Computed values

When orthorhombic BaSnTi2O6 (barium tin titanium oxide) (Amm2) is calculated with r2SCAN, the theoretical density is 5.765 g/cm3, the average nearest-neighbor distance is 1.989 Å, the unit cell dimension a is 7.817 Å, the lattice parameter b is 5.671 Å, the c-axis lattice parameter is 5.819 Å and the average of the 12 shortest interatomic distances from the Sn site is 2.840 Å.

We ran MACE-MPA-0+D3(BJ) (machine-learned potential) on HAlO2 (Pnnm) and found that its energy per atom referenced to the Pnma structure is 19.95 meV/atom.

When SrZrO2Se (P4/mmm) is calculated with r2SCAN+D3(BJ), the atomic volume is 19 Å³/atom.

We ran PBEsol on hexagonal Sc6TiTe2 (scandium titanium telluride) (P-62m) and found that its atomic volume is 22 Å³/atom.

We ran PBE+D3(BJ) on wurtzite beryllium telluride and found that its elastic stiffness c33 is 145.6 GPa and its elastic stiffness c44 is 34.44 GPa.

When hexagonal ordered W0.25Mo0.75Te2 (P-6m2) (+3% uniaxial strain along [0001], other dimensions held) is calculated with HSE06@PBE, the calculated E_gap is 1.2 eV.

When monoclinic ZrPtSe4 (zirconium platinum selenide) (P2/m) (+1.12% shear strain between [001] and [010]) is calculated with rev-vdW-DF2, the E_strain is 0.264 meV/atom and the stress in shear is 0.315 GPa.

We ran r2SCAN on hexagonal NbIr6Ge6 (niobium iridium germanide) (P6/mmm) (remark: doubtful: it includes the strain energy of another functional's geometry) and found that its heat of formation is -0.1 eV/atom.

When an atomically thin sheet of VSnS4 (vanadium tin sulfide) (-2% biaxial strain in its plane) is calculated with r2SCAN, the net spin moment is 0.2 μB per atom.

When WS2 (hexagonal, P63/mmc) is measured, the density is 7.5 g/cm³ (298 K). When cubic tungsten(IV) sulfide (WS2) (Fd-3m) is calculated with PBEsol, the theoretical density is 8.177 g/cm3, the average nearest-neighbor distance is 2.413 Å, the unit cell dimension a is 9.305 Å and the average of the 6 shortest interatomic distances from the W site is 2.413 Å.

When LaFeO3 (orthorhombic perovskite, Pnma) at ambient pressure is measured, the saturation moment per atom is 0.0088 μB (single crystal, in a saturating field, weak ferromagnetic moment of canted antiferromagnet, bulk). When rhombohedral lanthanum iron oxide (LaFeO3) (R-3c) (at 4 GPa) is calculated with WC, the net spin moment is 0.5 μB per atom.

We ran LDA on NaGaS2 (P-6m2) and found that its heat of formation is -0.4 eV/atom.

We ran PBE on cubic perovskite SrNbO3 (Pm-3m) and found that its heat of formation is -2.8 eV/atom.

When LaPdCdCu (F-43m) is calculated with LDA (VWN), the DOS near EF (about ±0.2 eV) is 0.520 states/eV per atom and the Fermi velocity averaged over the Fermi surface is 5.642 10⁵ m/s.

We ran PBEsol on monoclinic Ta2TiVC4 (tantalum titanium vanadium carbide) (C2/m) and found that its heat of formation is -0.7 eV/atom.

When tetragonal ordered Sn0.5Ge0.5 (I-4m2) is calculated with LDA, the DOS near EF (about ±0.2 eV) is 0.433 states/eV per atom and the Fermi velocity averaged over the Fermi surface is 12.45 10⁵ m/s.

We ran r2SCAN on cubic Bi2TiAlO6 (bismuth titanium aluminum oxide) (Fm-3m) (remark: doubtful: it includes the strain energy of another functional's geometry) and found that its heat of formation is -2.2 eV/atom.

We ran MACE-MPA-0 (machine-learned potential) on hexagonal ScGa2AlO6 (scandium gallium aluminum oxide) (P-6m2) and found that its atomic volume is 11 Å³/atom.

We ran PBE+SOC on orthorhombic TiNbSi2 (titanium niobium silicide) (Cmmm) (-2.4% biaxial strain in the (001) plane) and found that its DOS near EF (about ±0.2 eV) is 0.549 states/eV per atom.

When ZrOs (Pm-3m) is measured, the volume is 17.37 Å³/atom (diffraction). We ran PBE on ZrOs (Pm-3m) (remark: doubtful) and found that its atomic volume is 18 Å³/atom.

When monoclinic ordered MgGe0.5Si0.5N2 (Pc) (+3.6% uniaxial strain along [100], other dimensions held) is calculated with PBEsol, the hole conductivity effective mass (directional harmonic mean) is 1.753 m₀ and the uniaxial stress (tension positive) is 10.47 GPa.

When rhombohedral As2RuFeO6 (R3m) is calculated with PBEsol (remark: doubtful), the net spin moment is 0.3 μB per atom.

When trigonal ordered Sc0.5In0.5N (P3m1) is calculated with GW (G0W0@PBE), the calculated lowest direct band-gap energy E_dir is 2.024 eV.

We ran PBEsol on monoclinic Nb3V3S8 (niobium vanadium sulfide) (Pm) and found that its shortest S nearest-neighbour distance is 2.344 Å and its d_max from S to its first coordination shell is 2.608 Å.